| Formula | Symmetry | Case | Method | Remark | Result | experiment |
|---|---|---|---|---|---|---|
| CdAs2 | I4122 | - | HSE06 | - | calculated Eg 0.9 eV | band gap = 1.0 eV (298 K) |
| UNiC2 | P4/nmm | - | HSE06 | - | magnetic moment 0.6 μ_B/atom | - |
| 2H-LiTaS2 | P63/mmc | -1.5% uniaxial strain along [1-100] | r2SCAN | doubtful | electron band mass 0.49 m₀ | - |
| In5Al3As5Sb3 | R3m, No. 160 | - | LDA | doubtful: it includes the strain energy of another functional's geometry | E_f -0.2 eV/atom | - |
| RbPbRhF6 | F-43m | at 4 GPa | PBEsol | - | cell volume per atom 14 Å3/atom | - |
| COS | R3m, No. 160 | -1% biaxial strain in the (10-10) plane | r2SCAN+D3(BJ) | - | electron band mass 1.59 m₀ | - |
| Al4GaP5 | I-4, No. 82 | - | r2SCAN | - | C13 66.71 GPa; C33 139.0 GPa; C44 68.54 GPa; Poisson's ratio νH in the Hill approximation 0.256; empirically estimated Vickers hardness 8.031 GPa; polycrystalline longitudinal elastic wave velocity vl 7.746 km/s | - |
| Ba2FeTaO6 | P4/mmm | -0.8% biaxial strain in the (001) plane | PET-OMat-S (machine-learned potential) | not the ground state | cell volume per atom 14 Å3/atom | - |
| Cs4TlSb3 | Pmm2, No. 25 | on the lattice of Cs4TlBi3 | SG4 | - | DOS near EF (about ±0.2 eV) 0.394 states/eV per atom | - |
| α-LiNbWO6 | - | - | PBEsol | - | cell volume per atom 11 Å3/atom | volume = 11.29 Å³/atom (diffraction) |
| Ti3InO | Cmcm, No. 63 | at 9 GPa | r2SCAN | - | DOS near EF (about ±0.2 eV) 0.528 states/eV per atom | - |
| CsKCa2P2 | P4mm, No. 99 | - | TPSS | - | median energy of optical excitations 4.022 eV | - |
| SrGaBO4 | Pnma | - | MACE-MPA-0 (machine-learned potential) | - | bulk modulus B0 111 GPa | - |
| Pu4BiP3 | Pm-3m, No. 221 | - | PET-OMat-S (machine-learned potential) | - | arithmetic mean of the Voigt and Reuss shear moduli 41.59 GPa; Young's modulus (Voigt–Reuss–Hill average) 104.0 GPa; C11 188.2 GPa; C12 9.73 GPa; C44 23.54 GPa; Poisson's ratio νH in the Hill approximation 0.250 | - |
| Hf3Ti3CoSeS | P-6, No. 174 | - | HSE06 | - | E_f -0.7 eV/atom | - |
| Sc3BiN | Pm-3m | - | LDA+SOC | - | DOS near EF (about ±0.2 eV) 0.859 states/eV per atom | - |